DFT results

r2SCAN+D4 gives LuSbI6 (C2, monoclinic) an electron effective mass of 1.15 electron masses.
AM05 predicts that Ni-site Li (Li(Ni)) in delta-Al3Ni2 (1 in 12) has a density of states within about 0.4 eV of the Fermi level of 0.288 states/eV per atom.
DFT (PBEsol) gives a neutral vacancy on the Cs sublattice (V(Cs)) (next to 2 Br and 4 Cl) in ordered CsCl0.75Br0.25 (I4/mmm, tetragonal) (32-atom cell) a calculated widest gap near the Fermi level of 4.769 eV and a calculated gap between filled and empty levels of 0.000 eV.
DFT (PBEsol) predicts that the (100) facet of CsIO3 (Pmn21, orthorhombic) (13.1 Å film) has a calculated band gap of 2.99 eV. Measurements on bulk CsIO3 (R3m) find a band gap of 4.2 eV (powder).
DFT (PBEsol) predicts that the (10-10) surface of Mg4Rh2PtAu (R-3m) (5.1 Å film) has a work function of 4.00 eV.
MACE-MPA-0 (machine-learned potential) predicts that Nb3W2 (C2/m, monoclinic) has a volume of 17.3 Å³ per atom.
DFT (LDA) gives MnSb2S4 (P-1) (remark: not the ground state) a largest spin moment on one atom of 4.084 μB.
SCAN+rVV10 predicts that Ba6Ni5O15 (R32, rhombohedral) has a calculated widest gap near the Fermi level of 0.990 eV and a calculated gap between filled and empty levels of 0.990 eV.
DD-PBE0 gives neutral Y on the In site (Y(In)) (site 2 of 2) in KYIn2Br6 (R3, rhombohedral) (30-atom cell) a calculated widest gap near the Fermi level of 2.166 eV, a calculated gap between filled and empty levels of 1.484 eV, a net spin moment of the cell of 2 μB and a largest spin moment on one atom of 0.582 μB.
DFT (PBEsol) gives the (110) surface of Mg2Cr2O7 (C2/m) (9.9 Å film) a magnetic moment of 0.18 μB per atom.
HISS gives the (111) facet of RhIn2 (Fm-3m, cubic) (14.5 Å film) (remark: doubtful: it includes the strain energy of another functional's geometry) a surface energy of 0.96 J/m².
DFT (PBEsol) predicts that ordered CdSn0.5Si0.5As2 (I-4, tetragonal) has a bulk modulus of 61 GPa.
SevenNet-l3i5 (machine-learned potential) gives Ta-site Zn (Zn(Ta)) (6-fold site) in Ta3B2 (P4/mbm, tetragonal) (1 in 18) a substitution energy of 2.61 eV.
DFT (r2SCAN) gives Ca2IrGaO6 (C2/m, monoclinic) a mean distance from Ca to its 12 nearest neighbours of 2.737 Å.
MACE-MPA-0 (machine-learned potential) predicts that a neutral Ti-on-In antisite in MgTiPdIn (P4mm) (32-atom cell, from the pure elements) has a formation energy of 0.10 eV.
DFT (r2SCAN) gives the (100) facet of Cu5Ge (C2/m, monoclinic) (15.3 Å film) a density of states within about 0.2 eV of the Fermi level of 0.263 states/eV per atom.